Computed values

compound  symmetry  case  method  remark  result  expt.
BiIn  F-43m  Cd substituting for In, 1 of 16 replaced  PBEsol  doubtful  substitution energy 0.16 eV  -
W4S7Se  P3m1  Cl substituting for S (site 1 of 7), 1 of 28 replaced  PBE  doubtful  total magnetic moment per cell 0.245 μB; highest spin magnetic moment among all atomic sites 0.046 μB  -
Sn3SeTe2 (010) surface  C2/m  13.1 Å thick film  r²SCAN  -  surface energy 0.20 J/m^2  -
BiPO4  Cmcm  -  HSE06@PBE  -  theoretical energy gap 5.13 eV  BiPO4 (phase not stated): band gap 3.85 eV
Al2In2P3As  P1  neutral missing Al atom (next to 4 P), 32-atom supercell, +0.5% in-plane biaxial strain, (001)-oriented in the ordered crystal's frame  PBEsol  doubtful  total magnetic moment per cell 0.221 μB; highest spin magnetic moment among all atomic sites 0.035 μB  -
TiTaSi4  Amm2  (010) surface, 7.1 Å film  PBEsol  doubtful: it includes the strain energy of another functional's geometry  surface energy 2.01 J/m^2  -
ZnMgO2  P4/mmm  Cu substituting for Mg, 1 of 8 replaced  PBEsol  -  theoretical largest spacing between adjacent energy levels near the Fermi level 0.892 eV; theoretical E_LUMO − E_HOMO 0.144 eV  ZnMgO2 (alloy, P63mc): band gap 4.5 eV (film)
Rh3LaB2  P6/mmm  neutral missing B atom, 36-site supercell  r²SCAN  -  density of states within about 0.4 eV of the Fermi energy 0.430 states/eV per atom  -
KO3Cl phase II  R3m  (11-20) surface, 14.3 Å film  PBEsol  -  electron affinity χ 1.25 eV  -
Mo4SSeTe6  -  nanosheet  PBEsol  -  density of states within about 0.4 eV of the Fermi energy 0.351 states/eV per atom  -
Mg2PdPt (010) surface  C2/m  9.0 Å thick film  PET-MAD-S 1.6 (machine-learned potential)  -  surface energy 1.27 J/m^2  -
Sn2GeSi3N8  Pm  -  LDA  -  excess enthalpy over a mechanical mixture of Pm Sn3Si3N8 and Pm Ge3Si3N8 20.96 meV/atom  -